DFT results

r2SCAN+rVV10 gives a 2D form of BN an electron affinity of 0.86 eV.
DFT (r2SCAN) gives rhombohedral Bi in R-3m (remark: doubtful) a density of states within about 0.2 eV of the Fermi level of 0.050 states/eV per atom.
When HfO2 (phase not stated) is measured, the electron affinity is 2.5 eV. DFT (PBEsol) gives HfO2 (001) in Pbca (10.1 Å film) an electron affinity of 3.65 eV.
PBE+D3(BJ) gives the (100) surface of LaSbTe in P4/nmm (6.5 Å film) a theoretical band gap of 0.00 eV.
PW91 gives AlGa3In2Sb3As3 in Cm (remark: doubtful: it includes the strain energy of another functional's geometry) an energy of mixing from In2Ga3AlAs6 and In2Ga3AlSb6 in the Cm structure of 20.32 meV/atom.
DFT-LDA gives a 2D form of TiSSe in R3m (5 layers) a density of states within about 0.2 eV of the Fermi level of 0.291 states/eV per atom.
DFT-LDA gives a neutral Se vacancy (site 1 of 3) in Sn4Ge2Se3Te3 in Pm (24-atom cell, from the pure elements) (remark: doubtful: it includes the strain energy of another functional's geometry) a defect formation energy of 2.50 eV.
As measured, TaLiO3 (R3c) has a volume of 10.56 Å³/atom (diffraction). r2SCAN+D3(BJ) predicts that LiNbO3-type TaLiO3 has a volume of 10.4 Å³ per atom.
GLLB-SC gives WCd2ZnN4 in Pc a hole mass (harmonic mean over directions) of 1.388 m_e.
PW91 predicts that the (110) surface of zinc-blende SiGe in F-43m (7.8 Å film, hydrogen-capped) has an ionization potential of 4.65 eV.
In experiments on TiZrBa2O6 (alloy, Pm-3m), the band gap is 3.3 eV (diffuse reflectance). r2SCANh predicts that TiZrBa2O6 in Fm-3m has a theoretical band gap of 3.73 eV.
rSCAN predicts that a neutral Al-on-Se antisite defect in a sheet of Al2SeS (36-atom cell) has a net spin moment of the cell of 1 μB and a largest spin moment on one atom of 0.057 μB.
r2SCAN+D3(BJ) gives a Sb-for-Te substitution (next to 1 Hf and 2 Ti) in TiHfSe2Te2 in Pm (1 in 8) a substitution energy of 1.34 eV.
DFT-LDA gives a thin film exposing the (0001) face of NbLiO3 (about 9 Å thick, with H for the outermost Li) an electron affinity of 4.79 eV.
DFT (r2SCAN) gives a Ga-for-Si substitution in B31 NiSi (1 in 16) a mean distance from the doped site to its 8 nearest neighbours of 2.475 Å and a change in volume per atom of 0.704 %.
DFT (PBEsol) predicts that a neutral Zn vacancy in Mg3ZnO4 in Cmmm (32-atom cell, from the pure elements) has a defect formation energy of 5.28 eV.
DFT (PBE) gives SnGe3O8 in Pmmm an energy of formation of -1.42 eV per atom.
LAK predicts that the (11-20) surface of PbHgS2 in R3m (8.2 Å film) (remark: doubtful: it includes the strain energy of another functional's geometry) has a surface energy of 0.24 J/m².
DFT (PBEsol) predicts that Cu2NiCoMn4Sb4 in I-42m has a density of states within about 0.4 eV of the Fermi level of 0.339 states/eV per atom, a spin polarisation near the Fermi level of 30.22 %, a largest spin moment on one atom of 3.719 μB and an energy of mixing from Mn2CoCuSb2 and Mn2NiCuSb2 in the P-4m2 structure of -3.551 meV/atom.
SCAN predicts that Sn3Cd2O8 (110) in C2/m (10.9 Å film) (remark: doubtful: it includes the strain energy of another functional's geometry) has a surface energy of 1.19 J/m².
DFT (PBEsol) gives AlCo2IrTi2 (010) in Amm2 (3.8 Å film) a density of states within about 0.2 eV of the Fermi level of 0.732 states/eV per atom.
DFT-LDA gives a neutral Sn-on-Ge antisite defect (site 2 of 5) in SnGe5 in P3m1 (24-atom cell, Ge-rich) (remark: doubtful: it includes the strain energy of another functional's geometry) a defect formation energy of -0.14 eV.
As measured, Ni (Fm-3m) has a saturation moment per atom of 0.604 μB (fcc). DFT (r2SCAN) gives fcc Ni a net moment of 0.73 μB per atom.
MACE-MPA-0+D3(BJ) (machine-learned potential) gives a neutral O vacancy in rocksalt SrO (32-atom cell, O-rich) a defect formation energy of 6.34 eV.
rigid-ion Morse (force field) predicts that ZnMgO2 (10-10) in R-3m (3.5 Å film) has a surface energy of 1.82 J/m².
PET-MAD-S 1.6 (machine-learned potential) predicts that Sn4Si3Ge5 in Cm has an energy of formation of 0.08 eV per atom.
DFT (PBEsol) predicts that a thin film exposing the (101) face of PtS (about 9 Å thick, with Te for the outermost S) has a mean distance to the nearest neighbour of 2.322 Å, a height between the outermost atoms of 8.560 Å and a distance from a replaced site to the nearest atom of the rest of the film of 2.532 Å.
DFT-LDA predicts that Co3Hf2GeSi3 in Amm2 has a density of states within about 0.4 eV of the Fermi level of 0.642 states/eV per atom.
DFT (PBEsol) predicts that a 2D form of TiZrSeS5 has a lattice constant a of 3.518 Å, a lattice constant b of 4.983 Å, a mean distance to the nearest neighbour of 2.334 Å, a height between the outermost atoms of 6.007 Å and a mean distance from S to its nearest neighbour of 2.284 Å.
DFT-LDA predicts that GaInSb2 (100) in Pmn21 (8.8 Å film) has a surface energy of 0.49 J/m².
DFT (PBEsol) gives a N-for-C substitution in WNbCSi in Pmm2 (25% N) a lattice constant a of 2.837 Å, a lattice constant b of 2.862 Å, a lattice constant c of 6.550 Å, a mean distance from the doped site to its 6 nearest neighbours of 2.188 Å and a change in volume per atom of -0.726 %.
DFT (PBEsol) predicts that PtNi (11-20) in R-3m (5.4 Å film) has a work function of 5.11 eV.